Calculated properties

At the DFT-PBEsol level, Ti3ZrN4 (C2/m) shows a heat of formation of -1.9 eV atom⁻¹. According to PET-MAD-S 1.6 (machine-learned potential), ZnHgSeTe (Cm) has a cell volume per atom of 29 Å3/atom. According to PET-OMAD-S (machine-learned potential), As-site Ge (Ge_As) in zinc-blende GaAs (F-43m) (sublattice concentration 1/16) has an energy of substitution of 1.0 eV. According to DFT-PBE, Ga substituting for Al (site 2 of 3) in D023 ZrAl3 (I4/mmm) (8.33% Ga) has a density of electronic states g(E) within roughly 0.4 eV on either side of the Fermi level of 0.289 states/eV per atom. According to PW91, a (1 0 0)-oriented surface of Ga2InN3 (Cmc21) (10.0 Å slab) (remark: doubtful: it includes the strain energy of another functional's geometry) has a surface formation energy of 1.6 J m⁻². At the DFT-PBE level, a (0 1 0)-oriented surface of LuLaO3 (P21/m) (7.5 Å slab) (remark: doubtful: the cells may differ in a second way, such as a distortion that only some of them made, so their differences needn't come from the stated change) shows a surface formation energy of 0.9 J m⁻². According to optB88-vdW, a film, in (110) orientation, of ScS (approx. thickness 11 Å, In instead of the outermost Sc) has a calculated energy band gap of 0.0 eV. As measured, GaP (F-43m) has a volume of 20.24 Å³/atom (diffraction). At the DFT-r2SCAN level, 3C-GaP shows a cell volume per atom of 20 Å3/atom. According to rev-vdW-DF2, Mo2NbTaSe8 (Pmm2) has a density of electronic states g(E) within roughly 0.4 eV on either side of the Fermi level of 0.379 states/eV per atom. According to DFT-PBEsol, Au substituting for Mg in MgMnO3 (R-3) (1 in 8) (remark: doubtful) has a mean dopant-site bond length (CN = 6) of 2.215 angstrom. At the DFT-PBEsol level, O-site N (N_O) (next to 2 Hf and 1 Sn) in SnHfO4 (I41md) (with 12.5% nitrogen) shows an a of 6.849 angstrom, a lattice parameter c of 6.432 angstrom, a mean dopant-site bond length (CN = 3) of 2.137 angstrom and a volume change per atom of 2.058 %. At the DFT-PBEsol level, ZnMg2Be2O5 (Imm2) shows a heat of formation of -2.4 eV atom⁻¹. At the DFT-PBE level, a (0 1 0)-oriented surface of W2C (Pbcn) (12.1 Å slab) shows a density of electronic states g(E) within roughly 0.2 eV on either side of the Fermi level of 0.536 states/eV per atom. At the SevenNet-l3i5 (machine-learned potential) level, Ge2SnSi3N8 (C2) shows a bulk elastic modulus of 204 GPa. At the HSEsol level, a (1 1 0)-oriented surface of zinc-blende AlP (F-43m) (9.7 Å slab) shows an ionization potential of 6.2 eV. At the DFT-PBE level, a (11-20)-oriented surface of WSi3C4 (P3m1) (7.8 Å slab) shows a surface formation energy of 2.3 J m⁻². Experimentally, ZrO2 (phase not stated) has an electron affinity of 2.4 eV. At the HSE06@PBE level, a (1 0 0)-oriented surface of ZrO2 (P42/nmc) (10.9 Å slab) shows a CBM depth below vacuum of 1.7 eV. At the PBE+D3(BJ) level, TaWS4 (Cm) shows an a of 11.98 angstrom, a b-axis lattice constant of 3.232 angstrom, a lattice parameter c of 5.612 angstrom, a crystal density of 7.629 g cm⁻³, a mean nearest-neighbour (NN) spacing of 2.422 angstrom and a β angle of the conventional unit cell of 99.08 degrees. At the optB86b-vdW level, an atomically thin sheet of ReTaS4 (Pm) (1L) shows a calculated minimum direct band gap of 1.553 eV. At the DFT-PBEsol level, Cd2STe (P3m1) (+3% biaxial strain in the (0001) plane, indexed on the ordered cell) shows an a of 4.477 angstrom and a lattice parameter c of 6.958 angstrom. At the r2SCAN+D3(BJ) level, Al2Mg3N4 (C2/c) shows a calculated energy band gap of 3.5 eV. At the PET-MAD-S 1.6 (machine-learned potential) level, a (11-20)-oriented surface of AlAgTe2 (P3m1) (8.8 Å slab) shows a surface formation energy of 0.1 J m⁻². According to PW91, a (1 1 0)-oriented surface of Ti2ZrHf2N5 (I4/mmm) (8.8 Å slab) (remark: doubtful: it includes the strain energy of another functional's geometry) has a surface formation energy of 1.4 J m⁻². According to DFT-HSE06, Mo-site Nb (Nb_Mo) (site 2 of 4) in Mo4S3Se5 (P3m1) (sublattice concentration 1/12) (remark: doubtful) has a net magnetic moment of the simulation cell (spin only) of 0.332 μB and a largest local magnetic moment (spin contribution) of 0.065 μB. At the r2SCAN+SOC level, WGeSi (I4mm) shows a density of electronic states g(E) within roughly 0.4 eV on either side of the Fermi level of 0.155 states/eV per atom. According to PET-OMat-S (machine-learned potential), a (0001)-oriented surface of ilmenite-type NiMnO3 (R-3) (9.1 Å slab) (remark: not the ground state) has a surface formation energy of 0.9 J m⁻². At the rev-vdW-DF2 level, ZrPbSe2S (Cm) (remark: doubtful: the average over energy may be far from the value at the Fermi level itself, and can even change the other way) shows a density of electronic states g(E) within roughly 0.4 eV on either side of the Fermi level of 0.284 states/eV per atom. According to DFT (LDA), a sheet of BiTeCl (P63mc) (3 layers) (remark: doubtful) has a CBM depth below vacuum of 6.8 eV. According to DFT-r2SCAN, In4CdMgS8 (F-43m) has a calculated energy band gap of 2.1 eV. According to revPBE+D3(BJ), a (1 0 0)-oriented surface of LaSH (P4/nmm) (4.1 Å slab) has an ionization potential of 5.2 eV. According to DFT-PBEsol, a (1 1 0)-oriented surface of Nb5CN4 (I4/m) (9.9 Å slab) has a mean nearest-neighbour (NN) spacing of 2.083 angstrom, a film thickness (nucleus to nucleus) of 8.785 angstrom and a minimum distance between any two atoms of 2.000 angstrom. According to HSE06@PBE, a (11-20)-oriented surface of MgCaS2 (R-3m) (3.8 Å slab) has a CBM depth below vacuum of 2.2 eV.